Simulation summary

Crystal; Space group; Case; Method; Remark; Result; expt.
In2Co; No. 70; at p = 10 GPa; r²SCAN; -; volume 17 Å³/atom; In2Co (Fddd) at ambient pressure: volume 18.46 Å³/atom (diffraction)
NiMoNb2; No. 225; -; GGA-PBEsol; -; "density of states within about 0.2 eV of the Fermi level 1.182 states/eV per atom; mean Fermi velocity 3.284 10⁵ m/s"; -
YMg4Na3; No. 123; -; r²SCAN; -; formation energy 0.1 eV/atom; -
Ga2Al2In3P2As5; No. 8; -; r²SCAN; -; volume 24 Å³/atom; -
hcp Ni; P63/mmc; -3% biaxial strain in the (10-10) plane; MACE-MPA-0 (machine-learned potential); -; volume 11 Å³/atom; unstrained Ni (Fm-3m): volume 10.94 Å³/atom (293 K, diffraction)
AgYSe2; No. 166; -; GGA-PBEsol; -; elastic Debye temperature 204.2 K; -
FeTlH6; No. 148; -; r²SCAN; not the ground state; "density of states within about 0.2 eV of the Fermi level 0.423 states/eV per atom; spin polarisation near the Fermi level -73.36 %; largest spin moment on one atom 2.201 μB"; -
Cd5BeS3Te3; Cm; -; GGA-PBEsol; -; volume 27 Å³/atom; -
Al3Sc9N2; No. 164; at p = 8 GPa; TM; -; volume 17 Å³/atom; -
SnZnTi6; No. 123; -; GGA-PBEsol; without LO-TO splitting; highest zone-center phonon 263 cm-1; -
SnCrRbSe4; No. 1; P1-type order, 67% pairs of dissimilar atoms; PBEsol+DMFT; -; "largest lasting moment of a d shell in the paramagnet 3.255 μB; largest instantaneous moment of a d shell 3.463 μB"; -
SnPb3S4; No. 65; at p = 3 GPa; r²SCAN; -; theoretical band gap 0.0 eV; -